DFT results

Q: What does DFT (PBEsol) give for YZn₃N₃ in P6₃/mmc?
A: The volume per atom is 12.1 Å³ per atom.

Task: estimate the DFT (PBEsol) result for ScPdCu in Cmcm.
Answer: volume per atom 15.9 Å³ per atom

Task: estimate the hybrid DFT (HSE06) result for AlB₂As₃ in P3m1.
Answer: volume per atom 16.5 Å³ per atom

Q: What does hybrid DFT (HSE06) give for RbBa₂SbO in P4/mmm?
A: The volume per atom is 31.9 Å³ per atom.

Q: What does DFT (PBEsol) give for pyrite-type CdO₂ (ε_biax = -1.2% in the (110) plane)?
A: The volume per atom is 12.3 Å³ per atom.

Q: What does r2SCAN-L give for MgGeP₂O₈ in C2/m (under uniaxial strain of +2% in the [001] direction)?
A: The volume per atom is 10.6 Å³ per atom.

Task: estimate the BEEF-vdW result for MoCo₂B₄ in Immm.
Answer: volume per atom 8.3 Å³ per atom
In the lab, MoCo2B4 (Immm) shows a volume of 8.34 Å³/atom (diffraction).

Task: estimate the DFT (PBEsol) result for Mg₂Hg₄Se₅Te in P3m1.
Answer: volume per atom 28.9 Å³ per atom

Q: What does DFT (PBEsol) give for V₅Cr in Cmmm?
A: The volume per atom is 12.6 Å³ per atom.

Q: What does rSCAN give for In₃GaSb₂ in P-3m1?
A: The volume per atom is 26.1 Å³ per atom.

Q: What does PBEsol+D3(BJ) give for SrSiSO6 in P312?
A: The volume per atom is 10.9 Å³ per atom.

Q: What does DFT-LDA give for Cu₂B₂STe₃ in C2?
A: The volume per atom is 18.8 Å³ per atom.